Simulation summary

* D8m pentatungsten trisilicide: r²SCAN v_F (rms) 4.02 10⁵ m/s, a-axis plasma frequency 3.73 eV, b-axis plasma energy ħω_p 3.73 eV, plasma energy along the c direction 3.43 eV
* 3R-tantalum disulfide [R3m, #160]: r²SCAN+rVV10, from the Fermi surface mean intraband plasma frequency 2.30 eV [expt.: TaS2 (P63/mmc): plasma energy = 2.98 eV (single crystal, in the basal plane, in-plane reflectivity)]